Task: estimate the PBEsol result for HfSnSi2O8 (space group I-4m2) (+1% biaxial strain in the (110) plane).
Answer: strain energy per atom 2.094 meV atom⁻¹ and ⟨σ<sub>∥</sub>⟩ (tension positive) 3.114 GPa

Task: estimate the GFN1-xTB (tight binding) result for hcp Cu (space group P63/mmc) (+1% biaxial strain in the (11-20) plane).
Answer: frequency of the lowest Γ-point optical mode (negative values denote imaginary frequencies) 58.12 cm^-1

Q: What does PBE+D4 give for monoclinic Bi1 Na1 O2 (space group #15) (under uniaxial strain of +0.75% in the [001] direction)?
A: The electron effective mass m* is 0.36 m0.

Task: estimate the PBE result for rock salt CaSe (space group #225) (+1.5% [110] uniaxial strain, lateral dimensions fixed) (remark: doubtful).
Answer: electron effective mass m* 0.41 m0

Q: What does PBEsol give for monoclinic Mo2 N4 W1 Zr1 (space group #10) (under biaxial strain of +2% in the (010) plane)?
A: The volume per atom is 10.6 Å^3/atom.

Task: estimate the PBEsol result for hexagonal F2 Mg1 (space group #180).
Answer: frequency of the lowest Γ-point optical mode (negative values denote imaginary frequencies) 14.84 cm^-1, ⟨ε<sub>∞</sub>⟩ 1.507, directionally averaged long-wavelength refractive index 1.228 and linear birefringence (e-ray index minus o-ray index) 0.002
Experiment gives F2 Mg1 (P42/mnm) a refractive index of 1.378 (at 1000 nm, Kodak Irtran 1) and a size of the birefringence of 0.012 (single crystal, green light, optically positive). Experiment gives F2 Mg1 (rutile, P42/mnm) an electronic permittivity of 1.91.

Q: What does SevenNet-0 (machine-learned potential) give for NaLaHf2O6 (space group P4/mmm)?
A: The c<sub>44</sub> is 61.46 GPa, the Poisson's ratio from the Hill-averaged bulk and shear moduli is 0.299, the v<sub>L</sub> (polycrystal) is 6.128 km/s, the S-wave velocity of the polycrystalline material is 3.283 km/s and the Debye temperature derived from elastic moduli is 454.4 K.

Q: What does rev-vdW-DF2 give for cubic NbN?
A: The bulk modulus B<sub>0</sub> is 314 GPa.
Measurements on it find a bulk modulus of 319 GPa (on a polycrystal).

Q: What does PBEsol give for rhombohedral Al2 Mg3 O6 (space group #160)?
A: The electron effective mass m* is 0.34 m0.

Task: estimate the LDA result for Sc2GeSb2Se7 (space group P-3m1).
Answer: electron effective mass m* 0.26 m0

Task: estimate the optB86b-vdW result for hexagonal S1 Se1 V1 (space group #187).
Answer: electronic density of states near the Fermi level (within about 0.4 eV) 0.537 states/eV per atom, spin polarization ratio near the Fermi energy -12.80 % and max. atomic spin moment m<sub>s</sub> 0.748 μ_B

Q: What does PET-OMat-S (machine-learned potential) give for Al2Rh (space group P4/mmm) (+4.5% shear strain between [100] and [001]) (remark: without LO-TO splitting)?
A: The top zone-centre optical mode is 371 cm^-1.

Q: What does PBEsol give for tetragonal Hf1 O8 Zr3 (space group #115) (under uniaxial strain of -1% in the [110] direction)?
A: The average lateral strain is 0.217 %.

Task: estimate the r2SCAN result for hexagonal Cu2 O1 Se1 (space group #187).
Answer: electronic density of states near the Fermi level (within about 0.2 eV) 0.667 states/eV per atom and ⟨v<sub>F</sub>⟩ 2.714 10⁵ m/s

Task: estimate the MACE-MPA-0 (machine-learned potential) result for tetragonal La1 O6 Rb1 Ru2 (space group #123).
Answer: volume per atom 12.9 Å^3/atom

Task: estimate the rev-vdW-DF2 result for hexagonal Nb1 Te4 W1 (space group #187).
Answer: electronic density of states near the Fermi level (within about 0.2 eV) 0.567 states/eV per atom

Task: estimate the PBE+D3(BJ) result for monoclinic Cl4 Mg1 Zn1 (space group #12) (under biaxial strain of +1.6% in the (100) plane).
Answer: strain energy per atom 3.061 meV atom⁻¹ and ⟨σ<sub>∥</sub>⟩ (tension positive) 1.373 GPa

Task: estimate the PBEsol result for orthorhombic Al2 Bi3 Ga1 (space group #44).
Answer: formation enthalpy 0.09 eV/atom

Q: What does PBEsol give for monoclinic Ga1 Mg1 N4 Sc1 Sn1 (space group #6)?
A: The formation enthalpy is -0.73 eV/atom.

Q: What does PBEsol give for monoclinic Bi4 I1 O4 P1 (space group #12) (under biaxial strain of +1.5% in the (001) plane)?
A: The volume per atom is 19.6 Å^3/atom.

Task: estimate the PBE result for a nanosheet of Se2 W1.
Answer: unit-cell parameter a 3.304 Å, lattice parameter b 5.949 Å, average nearest-neighbor distance 2.558 Å, thickness between the outermost atoms 3.781 Å, minimum distance from W to its nearest neighbors 2.528 Å and first-shell W bond distance (max.) 2.801 Å

Q: What does PBE give for a nanosheet of Sb2 Se2 Te1 (in-plane strain: -1.5%, biaxial) (remark: without LO-TO splitting)?
A: The top zone-centre optical mode is 198 cm^-1.

Task: estimate the PET-OMat-S (machine-learned potential) result for cubic O1 Sb1 (space group #221).
Answer: shear modulus (VRH average) 36.45 GPa, VRH-averaged elastic modulus E 98.30 GPa, c<sub>11</sub> 207.8 GPa, c<sub>12</sub> 58.10 GPa, c<sub>44</sub> 21.50 GPa and Poisson's ratio from the Hill-averaged bulk and shear moduli 0.348

Task: estimate the PBEsol+D3(BJ) result for α-cristobalite SiO<sub>2</sub>.
Answer: computed direct gap E<sub>g</sub>,dir 5.586 eV
In experiments on SiO2 (P42/mnm), the optical gap is 8.75 eV (single crystal, 290 K, optical absorption threshold).

Q: What does r2SCAN give for hexagonal In1 Se1 (space group #194) (remark: doubtful)?
A: The ⟨v<sub>F</sub>⟩ is 6.825 10⁵ m/s.

Q: What does PBEsol give for Ag2S (space group Cmcm) (-1.6% biaxial strain in the (001) plane)?
A: The first-shell S bond distance (max.) is 2.589 Å.

Task: estimate the r2SCAN+rVV10 result for orthorhombic Ba1 Hf1 O7 Ti2 (space group #74) (at p = 8 GPa).
Answer: volume per atom 11.7 Å^3/atom

Task: estimate the EAM (force field) result for monoclinic Co2 Ni1 Pt1 (space group #12) (under biaxial strain of +1.2% in the (001) plane).
Answer: strain energy per atom 1.851 meV atom⁻¹ and ⟨σ<sub>∥</sub>⟩ (tension positive) 2.061 GPa

Task: estimate the r2SCAN+rVV10 result for SnGe3 (space group P-4m2).
Answer: bulk modulus B<sub>0</sub> 63 GPa

Q: What does PBE0@PBE give for SnGe7Se8 (space group Cm) (+2.4% biaxial strain in the (001) plane)?
A: The computed direct gap E<sub>g</sub>,dir is 2.361 eV.

Q: What does r2SCAN give for orthorhombic Mo1 Ru3 Si3 Zr2 (space group #38) (under biaxial strain of +0.75% in the (001) plane)?
A: The volume per atom is 15.3 Å^3/atom.

Task: estimate the PBEsol result for tetragonal Sb2 Th1 (space group #129) (under biaxial strain of -0.75% in the (110) plane).
Answer: (110) out-of-plane strain 0.422 %